First-principles data

MACE-MPA-0 (machine-learned potential) predicts that trigonal Li₃Ag₃PAs (space group P3m1) (at p = 20 GPa) has an average volume per atom of 13.5 A^3/atom.

DFT (PBEsol) gives tetragonal FeSb₂ (space group I4/mcm) (+0.5% axial strain in the [001] direction) a total magnetic moment per atom of 0.00 μ_B/atom.

DFT (PBEsol) predicts that rhombohedral ordered Ba₀.₅Sr₀.₅TiO₃ (space group R3m) (-2% biaxial strain parallel to (0001)) has an orientationally averaged effective hole mass (harmonic average) of 1.130 m_0, an E_strain of 11.91 meV/atom and an average in-plane stress (σxx + σyy)/2 (tensile > 0) of -7.732 GPa.

DFT (LDA) predicts that rhombohedral LaYGeI₂ (space group R3m) (+1% biaxial strain parallel to (0001)) has an E_strain of 1.586 meV/atom and an average in-plane stress (σxx + σyy)/2 (tensile > 0) of 0.781 GPa.

DFT (PBEsol) gives In4GaPSb4 (space group Cm) an E_f of -0.09 eV per atom.

DFT (PBE) predicts that orthorhombic ordered TiSi₀.₅Ge₀.₅ (space group Pmmm) (-0.5% biaxial strain parallel to (001)) has a largest Ge–ligand distance in the first coordination shell of 2.931 angstrom and a strain component in the direction normal to (001) of 0.678 %.

DFT (LDA) predicts that monoclinic In₄GaAlP₆ (space group Cm) has an E_f of -0.29 eV per atom.

DFT (PBEsol) gives orthorhombic NdCoAl₄ (space group Pmma) an E_f of -0.53 eV per atom.

DFT (PBEsol) gives rhombohedral ordered Mg₀.₅Zn₀.₅GeO₃ (space group R3) an orientationally averaged effective hole mass (harmonic average) of 2.192 m_0, a Hill shear modulus of 80.64 GPa, a polycrystalline Young's modulus (Hill) of 210.1 GPa, an elastic constant C11 of 353.9 GPa and an elastic constant C12 of 147.0 GPa.

DFT (PBEsol) gives cubic K (space group Im3̄m) (remark: doubtful) an average volume per atom of 68.9 A^3/atom. As measured, K (Im-3m) has a volume of 72.23 Å³/atom (78 K, diffraction).

MACE-MPA-0 (machine-learned potential) gives GeScSbS4 (space group I-4m2) an E_f of -0.73 eV per atom.

DFT (LDA) gives trigonal ordered MoSSe₀.₅Te₀.₅ (space group P3m1) (-0.5% biaxial strain parallel to (0001)) a minimum optical phonon frequency ω_min at the Γ point (imaginary modes negative) of 29.43 cm^-1.

optB88-vdW gives orthorhombic Pd₃Nb₂S₈ (space group Pbam) an effective mass of electrons of 0.60 m_0.

PET-OMAD-S (machine-learned potential) gives trigonal ordered Hg₀.₅Zn₀.₅Se (space group P3m1) a minimum optical phonon frequency ω_min at the Γ point (imaginary modes negative) of 31.41 cm^-1.

DFT (LDA) gives rhombohedral Mg₂AsI (space group R3m) (-1.5% biaxial strain parallel to (0001)) an average volume per atom of 29.8 A^3/atom.

optB88-vdW predicts that perovskite SrCoO₃ (-0.8% biaxial strain parallel to (001)) has a N(E) within ~0.2 eV of EF of 0.701 states/eV per atom, a spin polarisation in the vicinity of the Fermi level of -75.81 % and a largest on-site spin moment of 1.851 μB. Measurements on SrCoO3 (cubic perovskite, Pm-3m) find an ordered moment of 2.5 μB (single crystal, for Co, high-pressure synthesis).